Computed values

crystal & symmetry & case & method & remark & calculated band gap [eV] & experimental value \\
\hline
TaAs$_2$ (tantalum arsenide) & C2/m & +3% strain applied along the [010] axis & mBJ & - & 0.00 & - \\
Ca$_2$Sr$_2$Sb$_2$Se & I4/mmm & - & DFT-LDA & - & 0.61 & - \\
SSb4SeTe4 & Cm & - & HSE06+D3(BJ) & - & 0.69 & - \\
Ni$_5$Cu$_2$Sn intermetallic & I4/mmm & - & PBEsol+SOC & - & 0.00 & - \\
AgLaPbS$_2$Se & Cmcm & - & revPBE0 & - & 2.95 & - \\
Mo$_4$Ir intermetallic & I4/m & - & hybrid DFT (HSE06) & - & 0.00 & - \\
TiNb$_2$GeC$_4$ & P3m1 & cell parameters taken from Nb$_2$TiSiC$_4$ & vdW-DF3-opt2 & - & 0.00 & - \\
PbSn$_2$Mg$_2$Te$_5$ (lead tin magnesium telluride) & I4mm & [110] axis strained by +3%, remaining dimensions unchanged & M06-SX & - & 0.97 & - \\
Sn$_3$Ge$_4$Si$_3$ & Imm2 & (001) plane strained biaxially by +1.5% & DFT (r2SCAN) & - & 0.19 & - \\
TiWO$_5$ (titanium tungsten oxide) & Amm2 & - & LAK & - & 0.00 & - \\
CSn$_4$ & I4$_1$/amd & - & hybrid DFT (HSE06) & - & 0.00 & - \\
Ag$_3$AuIn$_8$ intermetallic & I4/m & - & r2SCAN+SOC & - & 0.00 & - \\
Ba2SrCu3As3 & R32 & +1% uniaxial strain along [11-20] & hybrid DFT (HSE06) & doubtful & 0.36 & - \\
Nb2W3Ni & C2 & at 8 GPa & hybrid DFT (HSE06) & - & 0.00 & - \\
WS2 & P-6m2 & at 1.5 GPa & DFT-LDA & - & 1.19 & WS2 (P-6m2): optical gap 2.0 eV (film, 1 layer, photoluminescence) \\
Cs$_2$Rh$_2$NiS$_4$ (cesium rhodium nickel sulfide) & Cmme & - & hybrid DFT (HSE06) & - & 0.61 & - \\
IrSeBr & Pmmn & at 3 GPa & r2SCAN+D3(BJ) & - & 0.00 & - \\
NiPtAg$_4$Cu$_{10}$ intermetallic & Pm & -1.5% strain applied along the [001] axis & hybrid DFT (HSE06) & - & 0.00 & - \\
Pb3CdSe4 & Amm2 & at 1 GPa & evGW0@PBEsol & - & 0.72 & - \\
Ba$_2$La$_2$O$_5$ (barium lanthanum oxide) & P2$_1$/c & ε$_{biax}$ = +1.5% in the (001) plane, all other strains zero & PBE0 & - & 5.94 & - \\
C18H10Cl2O2Se2 & P-1 & at 2 GPa & DFT-LDA & - & 1.00 & - \\
Y$_3$Ru$_2$Zn$_4$ intermetallic & C2/m & (001) plane strained biaxially by +2% & hybrid DFT (HSE06) & - & 0.00 & - \\
Sr2PtAuAl12 & I4/mmm & - & hybrid DFT (HSE06) & - & 0.00 & - \\
CeAu2Ga2 & I4/mmm, #139 & on the lattice of CeAu2Si2 & DFT (PBEsol) & - & 0.00 & - \\